r2SCAN+U+rVV10 gives NH4FePO4·H2O (Pc, No. 7) a V/N of 8.4 Å³/atom.

r²SCAN predicts that PdAgF6 (P-1, No. 2) has a V/N of 13.3 Å³/atom. Experimentally, it has a volume of 13.19 Å³/atom (diffraction).

r²SCAN predicts that CuBS2 (P21) has a V/N of 15.8 Å³/atom.

r2SCAN+rVV10 gives SrTe2 (I4/mcm, No. 140) a V/N of 34.5 Å³/atom.

r²SCAN gives BaNa2Si2O6 (P21, No. 4) a V/N of 14.1 Å³/atom. Experiment gives it a volume of 14.02 Å³/atom (diffraction).

r²SCAN gives delta-LaB3O6 a V/N of 9.1 Å³/atom. Measurements on LaB3O6 (C2/c) find a volume of 10.60 Å³/atom (diffraction).

r2SCAN+rVV10 predicts that CuCa2O2Br2 (I4/mmm, No. 139) has a V/N of 18.2 Å³/atom. Experiment gives it a volume of 18.52 Å³/atom (diffraction).

r²SCAN predicts that YNaO2 (C2/c, No. 15) has a V/N of 13.6 Å³/atom. Experimentally, YNaO2 (C2/c) has a volume of 13.62 Å³/atom (diffraction).

r²SCAN gives ZnNi3Pa2Ge4 (P-4m2, No. 115) a V/N of 16.2 Å³/atom.

r²SCAN predicts that MnKP (P4/nmm, No. 129) has a V/N of 22.8 Å³/atom. Experimentally, it has a volume of 23.36 Å³/atom (diffraction).

r2SCAN+U gives NiRb2F4 (I4/mmm, No. 139) a V/N of 16.4 Å³/atom.

r²SCAN predicts that Ca2ZnP2 (Cmc21) has a V/N of 22.0 Å³/atom.

r²SCAN gives ZnS2 (Pa-3) a V/N of 17.6 Å³/atom.

r²SCAN gives MoMgCa2O6 (P21/c, No. 14) a V/N of 11.5 Å³/atom.

r²SCAN gives cryolite (AlNa3F6) a V/N of 11.5 Å³/atom. In experiments on it, the volume is 11.79 Å³/atom (295 K, diffraction).

r²SCAN predicts that GaLuO3 (P63/mmc, No. 194) has a V/N of 11.9 Å³/atom.

r²SCAN gives alpha-Zr2O9P2 a V/N of 13.3 Å³/atom. In experiments on Zr2O9P2 (Cmce), the volume is 13.06 Å³/atom (diffraction).

r²SCAN gives Bi2Y2O7 (Cm, No. 8) a V/N of 14.4 Å³/atom.

r²SCAN predicts that NpBa3F10 (Cmcm, No. 63) has a V/N of 16.8 Å³/atom.

r²SCAN gives Sc5NCl8 (C2/m, No. 12) a V/N of 20.7 Å³/atom.

r²SCAN predicts that In2MgCu2S5 (Cm, No. 8) has a V/N of 21.5 Å³/atom.

r²SCAN predicts that RbAlO2 (Fd-3m) has a V/N of 16.1 Å³/atom. In experiments on it, the volume is 15.47 Å³/atom (diffraction).

r2SCAN+rVV10 gives P2TeO7 (P-1, No. 2) a V/N of 13.0 Å³/atom.

r²SCAN predicts that VMgBiO5 (P21/c, No. 14) has a V/N of 13.9 Å³/atom.

r²SCAN gives Bi3Ba4O10 (I4/mmm, No. 139) a V/N of 17.4 Å³/atom.

r²SCAN predicts that Al4CdP4Se (R3m, No. 160) has a V/N of 21.8 Å³/atom.

r²SCAN predicts that Hf2CN (R-3m, No. 166) has a V/N of 12.1 Å³/atom.

r²SCAN gives Ni6La6P17 (I-43m, No. 217) a V/N of 18.3 Å³/atom.

r²SCAN gives LaB2C2 (P4/mbm) a V/N of 11.6 Å³/atom. In the lab, it shows a volume of 11.55 Å³/atom (diffraction).

r2SCAN+rVV10 gives Zr2NaAsTe2 (R-3m, No. 166) a V/N of 24.9 Å³/atom.

r²SCAN gives GaLaSr2O5 (Fmmm, No. 69) a V/N of 14.7 Å³/atom.

r2SCAN+U+rVV10 gives Co2CaTlCl8 (P-1, No. 2) a V/N of 25.9 Å³/atom.